Computed values

MACE-MPA-0 (machine-learned potential) run on Ca5Si3 (space group I4/mcm) finished: heat of formation = -0.49 eV/atom [experiment: formation enthalpy -442.4 kJ/mol, or -0.5731 eV/atom (powder, 298 K, Knudsen effusion mass spectrometry and microbalance)]
GGA-PBEsol run on TiHfN2 (space group P4/mmm), at p = 10 GPa finished: lattice parameter a = 3.061 Å, unit cell dimension c = 4.319 Å, crystallographic density Dx = 10.44 g/cm3, average nearest-neighbor distance = 2.160 Å, minimum distance from Ti to its nearest neighbors = 2.160 Å, largest Ti–ligand distance in the first coordination shell = 2.164 Å
GGA-PBEsol run on NiAs-type BiRh finished: basal-plane resistivity scaling figure of merit (ρ0λ) = 8.365 10⁻¹⁶ Ω m², ρλ product along [001] = 11.51 10⁻¹⁶ Ω m²
r2SCAN meta-GGA run on MgS (space group P6_3mc) finished: wavenumber of the lowest-lying optical phonon at the Brillouin zone centre (negative if imaginary) = 65.42 cm^-1, mean high-frequency relative permittivity = 3.760, mean long-wavelength refractive index = 1.939, optical birefringence (extraordinary minus ordinary) = 0.011 [experiment: MgS (Fm-3m): refractive index 2.268 (at 589 nm, 298 K); MgS (rock-salt, Fm-3m): electronic permittivity 5.11]
GGA-PBEsol run on Cu6Cl5I (space group Cmmm) finished: crystallographic density Dx = 5.586 g/cm3, average nearest-neighbor distance = 2.432 Å, lattice parameter a = 5.233 Å, unit-cell parameter b = 14.98 Å, unit cell dimension c = 5.197 Å, average distance from the Cu site to its 6 nearest neighbors = 2.572 Å
PBE+D3(BJ) run on In2TeSe (space group R3m) (remark: without LO-TO splitting) finished: highest optical phonon frequency at Γ = 206 cm^-1
HSE06@PBE run on As2S3, 2D form finished: valence band maximum below the vacuum level = 6.30 eV
HSE06@PBE run on Bi2Se3, 2D form finished: calculated VBM–CBM gap = 1.40 eV
SevenNet-l3i5 (machine-learned potential) run on FeB-type HfSi (space group Pnma) finished: cell volume per atom = 17.2 Å³ per atom [experiment: volume 16.97 Å³/atom (diffraction)]
GGA-PBEsol run on GeTiO4 (space group Cmmm) (remark: doubtful) finished: static εr = 65.3
r2SCAN+rVV10 run on Pb3Si5 (space group Pmm2), (001) plane strained biaxially by +2% finished: density of states N(E) averaged over approximately EF ± 0.2 eV = 0.195 states/eV per atom, mean biaxial stress (tension positive) = 1.613 GPa
PW91 run on GeSi3O8 (space group P3) finished: calculated VBM–CBM gap = 4.77 eV
GGA-PBEsol run on GeSi2O6 (space group C222), (001) plane strained biaxially by -1.5% finished: lattice parameter a = 5.066 Å, unit-cell parameter b = 8.913 Å, unit cell dimension c = 5.773 Å, crystallographic density Dx = 2.864 g/cm3, average nearest-neighbor distance = 1.627 Å, lattice strain perpendicular to the (001) planes = 1.841 %
CHGNet 0.3.0 (machine-learned potential) run on PbMgCo4 (space group P-6m2), at p = 10 GPa finished: cell volume per atom = 13.3 Å³ per atom
EAM (force field) run on NiPdPtCo (space group Pmmm) finished: Voigt–Reuss–Hill shear modulus = 59.48 GPa, Hill Young's modulus EH = 163.0 GPa, νH = 0.370, speed of sound (longitudinal, polycrystalline) = 4.621 km s⁻¹, S-wave velocity of the polycrystalline material = 2.097 km s⁻¹, θD^el = 300.4 K
CHGNet 0.3.0 (machine-learned potential) run on Zr2HfCo6Si6 (space group C2/m), (001) plane strained biaxially by -1.6% finished: energy difference ΔE with respect to the unstrained lattice = 4.132 meV/atom, mean biaxial stress (tension positive) = -3.181 GPa
GGA-PBEsol run on CoIr (space group R-3m), (0001) plane strained biaxially by +1% finished: density of states N(E) averaged over approximately EF ± 0.4 eV = 1.308 states/eV per atom, highest spin magnetic moment among all atomic sites = 1.486 μ_B, energy difference ΔE with respect to the unstrained lattice = 5.261 meV/atom, mean biaxial stress (tension positive) = 6.673 GPa
GGA-PBEsol run on Zr3N2O3 (space group Cmc2_1), (100) plane strained biaxially by +2% finished: energy difference ΔE with respect to the unstrained lattice = 9.188 meV/atom, mean biaxial stress (tension positive) = 5.242 GPa
r2SCAN meta-GGA run on HfGeO4 (space group C2/m) (remark: without LO-TO splitting) finished: highest optical phonon frequency at Γ = 936 cm^-1
GGA-PBE run on GePb2O6 (space group C2) (remark: doubtful) finished: direction-averaged hole mass mh (harmonic mean) = 2.243 mₑ
SevenNet-l3i5 (machine-learned potential) run on AlInSb2 (space group Pmn2_1), +1.5% biaxial (100) strain at constant perpendicular cell length (remark: without LO-TO splitting) finished: highest optical phonon frequency at Γ = 248 cm^-1
PET-OMat-S (machine-learned potential) run on GeSn2N4 (space group P2_1/m) (remark: without LO-TO splitting) finished: highest optical phonon frequency at Γ = 807 cm^-1
GGA-PBE run on Sc3InN4 (space group Cmmm) finished: cell volume per atom = 11.9 Å³ per atom
r2SCAN meta-GGA run on CoCu (space group P-6m2), +1% uniaxial strain along [11-20] finished: density of states N(E) averaged over approximately EF ± 0.2 eV = 0.584 states/eV per atom, average Fermi velocity = 4.870 10⁵ m/s, spin polarisation of the electronic states near the Fermi level = -53.48 %, highest spin magnetic moment among all atomic sites = 1.984 μ_B
r2SCAN meta-GGA run on ZrSeTe (space group R3m) (remark: doubtful: it includes the strain energy of another functional's geometry) finished: heat of formation = -1.16 eV/atom
PBE+D3(BJ) run on trigonal Te finished: Voigt–Reuss–Hill shear modulus = 23.79 GPa, Hill Young's modulus EH = 58.57 GPa, relative total energy (P3121 phase taken as zero) = 0.00 meV/atom, νH = 0.231 [experiment: shear modulus 16.7 GPa (A8), Young's modulus 41 GPa, Poisson's ratio 0.33 (hexagonal)]
DFT-LDA run on Sb4As3I3 (space group C2/m), (001) plane strained biaxially by +2% finished: cell volume per atom = 29.7 Å³ per atom
PBE+U run on AgCr2O4 (space group Fd-3m) finished: highest spin magnetic moment among all atomic sites = 2.910 μ_B
GGA-PBEsol run on Zn2PI (space group P-6m2), at p = 0.5 GPa finished: DOS at the Fermi level = 0.186 states/eV per atom, average Fermi velocity = 5.554 10⁵ m/s
GGA-PBEsol run on Ru3Sb (space group Pm-3m), with the lattice vectors of Ni3Sb finished: νH = 0.378, speed of sound (longitudinal, polycrystalline) = 7.333 km s⁻¹, S-wave velocity of the polycrystalline material = 3.250 km s⁻¹, θD^el = 470.9 K
HSE06@PBE run on Al2GaInO6 (space group R3), (10-10) plane strained biaxially by -2.4% finished: calculated VBM–CBM gap = 5.18 eV
GGA-PBE run on alpha-Ta finished: cell volume per atom = 18.3 Å³ per atom [experiment: volume 18.01 Å³/atom (diffraction)]